According to RPBE, gamma′-Fe4C (ε_[111] = +1.5%, uniaxial) has a density of states within about 0.2 eV of the Fermi energy of 1.072 states/eV per atom, a spin polarization around the Fermi energy of -67.52 % and a largest local spin magnetic moment μ_spin of 3.057 μ_B. According to LAK, RuCoNiGe6 (space group C2/m, no. 12) (remark: doubtful: it includes the strain energy of another functional's geometry) has a configurational energy (Imm2 ordering taken as zero) of 0.502 meV per atom. According to SevenNet-l3i5 (machine-learned potential), Y3Al2 (space group P42/mnm, no. 136) (ε_[001] = +1.2%, uniaxial) has a strain-induced change in total energy of 0.226 meV per atom and a uniaxial stress (tension positive) of 0.220 GPa. According to DFT-LDA, rock salt silver chloride (ε_[110] = -1.5%, uniaxial) has a strain-induced change in total energy of 0.165 meV per atom and a uniaxial stress (tension positive) of -0.199 GPa. At the PBE+D3(BJ) level, ordered Sn1.5Ge0.5SiN4 (space group Pm, no. 6) (+1.6% (010) biaxial strain, out-of-plane dimension fixed) (remark: doubtful) shows a hole effective mass (harmonic mean over directions) of 2.087 m₀. According to DFT (r2SCAN), a sheet of GaSe (-1% biaxial strain in its plane) has a calculated minimum direct band gap of 2.797 eV. At the MACE-MPA-0 (machine-learned potential) level, LaRu3As2 (space group P6/mmm) (-1.6% biaxial strain in the (0001) plane) shows a strain-induced change in total energy of 7.495 meV per atom and an average in-plane stress (σ_xx + σ_yy)/2 (tensile > 0) of -4.284 GPa. At the DFT-LDA level, B2NAs (space group P-4m2, no. 115) shows a B_0 of 212 GPa. According to SevenNet-l3i5 (machine-learned potential), NiPtAgAl (space group P4mm, no. 99) (remark: doubtful: it relaxed to a cell whose proportions differ from the given one's by over 8%) has an elastic stiffness constant C11 of 150.1 GPa, an elastic stiffness constant C12 of 152.2 GPa, an elastic stiffness constant C13 of 147.0 GPa, an elastic stiffness constant C33 of 159.4 GPa and an elastic stiffness constant C44 of 61.33 GPa. At the DFT (PBE) level, Co3NiSiGe (space group Pm, no. 6) ((010) biaxial strain, ε = +3%) shows an atomic volume of 11.6 A^3/atom. In experiments on GaN (F-43m), the band gap is 3.24 eV (zincblende, 300 K, direct). At the HSE06@PBE level, zinc-blende GaN (space group F-43m) shows a calculated minimum direct band gap of 3.023 eV. According to DFT (PBEsol), ordered Ta0.5Nb0.5N (space group Imm2, no. 44) has a heat of formation of -1.34 eV per atom. According to DFT (PBEsol), ScN (scandium nitride) (space group P63mc, no. 186) (at the lattice parameters of InN) has a modulus of rigidity (Hill average) of 52.27 GPa, an E_Hill of 133.5 GPa, an elastic stiffness constant C11 of 183.2 GPa, an elastic stiffness constant C12 of 77.53 GPa and an elastic stiffness constant C13 of 66.36 GPa. According to DFT (PBE), C15 LaNi2 (space group Fd-3m, no. 227) ((111) biaxial strain, ε = +1.5%) (remark: without LO-TO splitting) has a highest Γ-point phonon frequency of 205 cm⁻¹. According to revPBE, SnOS (space group P213) (remark: doubtful: the gap is so narrow that the bands may be inverted) has a hole effective mass (harmonic mean over directions) of 1.406 m₀. According to PET-OMat-S (machine-learned potential), Sc2InAl3N6 (space group C2/m, no. 12) has a heat of formation of -1.04 eV per atom. At the GW (G₀W₀@PBE) level, Ge3S2Se (space group P-3m1) (remark: doubtful: the gap is so narrow that the bands may be crossed or inverted) shows a calculated bandgap energy of 0.13 eV. According to DFT (PBE), ZrNiSi4 (space group Amm2, no. 38) (at a pressure of 4 GPa) has a cell length a of 3.835 Å, a b lattice parameter of 3.515 Å, a lattice parameter c of 12.67 Å, a crystal density of 5.101 g/cm3, a mean nearest-neighbour distance of 2.509 Å and an average distance from the Zr site to its 10 nearest neighbors of 2.780 Å. According to DFT (PBE), Na3HF2 (space group C2/m, no. 12) (ε_[100] = +1.6%, uniaxial) has a strain-induced change in total energy of 0.580 meV per atom and a uniaxial stress (tension positive) of 0.923 GPa. According to GFN1-xTB (tight binding), ordered Sn0.5Ge0.25Si0.25 (space group R3m, no. 160) has an elastic stiffness constant C44 of 15.52 GPa, a ν (Hill average) of 0.369, a H_V (empirical estimate) of 2.139 GPa, an isotropic aggregate V_P of 3.670 km s⁻¹, a S-wave velocity of the polycrystalline material of 1.673 km s⁻¹ and an elastic Debye temperature θ_D of 185.5 K. According to DFT-LDA, a two-dimensional crystal of BiSb3S6 (uniaxially strained in-plane by +0.5%, normal to a shortest lattice vector) (remark: doubtful) has an ionisation energy of 5.33 eV. According to DFT (PBE), ordered Cd0.5Zn0.5Se0.5Te0.5 (space group R3m, no. 160) has a calculated bandgap energy of 0.64 eV. At the hybrid DFT (HSE06) level, SnZn3Zr4O12 (space group Im-3, no. 204) shows a calculated bandgap energy of 4.70 eV. At the WC level, ordered Ta0.5Nb0.5Ni3 (space group Pmm2, no. 25) ((100) biaxial strain, ε = -1.5%) shows a calculated bandgap energy of 0.00 eV. According to SevenNet-l3i5 (machine-learned potential), ordered PbZr0.5Ti0.5O3 (space group Pmm2, no. 25) ((001) biaxial strain, ε = +1.2%) has a strain-induced change in total energy of 1.614 meV per atom and an average in-plane stress (σ_xx + σ_yy)/2 (tensile > 0) of 1.590 GPa. Experiment gives unstrained MgGeO3 (C2/c) a volume of 10.88 Å³/atom (293 K, diffraction). At the rigid-ion Morse (force field) level, MgGeO3 (magnesium metagermanate) (space group R32, no. 155) ((11-20) biaxial strain, ε = +0.8%) shows an atomic volume of 9.9 A^3/atom. According to DFT (PBEsol), Cu3In2GaO6 (space group P-3m1, no. 164) has an atomic volume of 12.8 A^3/atom. At the CHGNet 0.3.0 (machine-learned potential) level, ordered In0.5Ga0.5P0.25Sb0.25As0.5 (space group C2, no. 5) (at a pressure of 2 GPa) shows an atomic volume of 25.9 A^3/atom. At the DFT-LDA level, ordered MgGe0.5Si0.5N2 (space group Pc, no. 7) (ε_[100] = +2%, uniaxial) shows a hole effective mass (harmonic mean over directions) of 1.614 m₀, a strain-induced change in total energy of 3.579 meV per atom and a uniaxial stress (tension positive) of 5.399 GPa. At the PBE+D3 level, hieratite (potassium hexafluorosilicate) (ε_[001] = +1.6%, uniaxial) shows a conduction-band effective mass of 0.57 m₀. According to PBE+U, WTeO6 (space group P4mm) has a calculated bandgap energy of 0.00 eV. At the PBEsol+D3(BJ) level, Li2GeS3 (lithium metathiogermanate) (space group Cc, no. 9) shows an atomic volume of 19.4 A^3/atom.